Calculated properties

Calculations on Ru3Ga (C2) with r²SCAN yield a V/N of 13.7 Å³/atom. Calculations on Be3MgTe4 (Pmn21, #31) with r²SCAN yield a V/N of 25.2 Å³/atom. With r2SCAN+rVV10, we obtain for In3SbSe3 (Pnma, #62) a V/N of 27.8 Å³/atom. Calculations on TiSr2LiN3 (P4/nmm, #129) with r²SCAN yield a V/N of 14.6 Å³/atom. With r²SCAN, we obtain for ZrSnO4 (Cmmm) a V/N of 12.5 Å³/atom. With r²SCAN, we obtain for Pt2FeAl (P4/mmm) a V/N of 14.1 Å³/atom. Calculations on TaCa2O4 (Pbca, #61) with r²SCAN yield a V/N of 13.3 Å³/atom. Calculations on CaMgCdTe3 (Cc) with r2SCAN+rVV10 yield a V/N of 36.9 Å³/atom. With r²SCAN, we obtain for Sc37Si30S7 (Cmm2, #35) a V/N of 18.9 Å³/atom. With r2SCAN+rVV10, we obtain for GaCsC7Sb2 (C2/m, #12) a V/N of 19.1 Å³/atom. Calculations on MoCoSr2O6 (I4/m, #87) with r²SCAN yield a V/N of 12.2 Å³/atom. With r²SCAN, we obtain for SnTe3 (R-3m, #166) a V/N of 31.5 Å³/atom. With HSE, we obtain for Li53N18H (P3m1, #156) a V/N of 8.3 Å³/atom. Calculations on Mg23OsMo8O48 (P1) with HSE yield a V/N of 10.4 Å³/atom. As measured, MoTe2 (P63/mmc) has a volume of 24.96 Å³/atom (diffraction). Calculations on molybdenum ditelluride (P63/mmc, #194) with HSE06+D3 yield a V/N of 22.9 Å³/atom. With r²SCAN, we obtain for Ni2Cu5Sn4Sb4 (P-3m1) a V/N of 19.2 Å³/atom.